formula; space group; case; functional; remark; theoretical smallest valence-to-conduction band gap at the same k-point [eV]; lab value
PbSiP₂; R3m, rhombohedral; at 2 GPa; HSEsol; -; 1.401; -
Zn₂BaPAs; P3m1, trigonal; -; DFT (PBEsol); -; 0.472; -
NbYO₄; P2/c, monoclinic; +0.75% biaxial strain in the (010) plane; HSE06@PBE; -; 5.721; unstrained NbYO4 (C2/c): band gap 4.1 eV (powder, absorption edge and luminescence excitation)
AgCuCs₆O₂; P-6m2, hexagonal; -1.5% biaxial strain in the (0001) plane, other dimensions held; HSE06 hybrid DFT; doubtful: the differences between the cells may be largely numerical noise or rounding; 2.321; -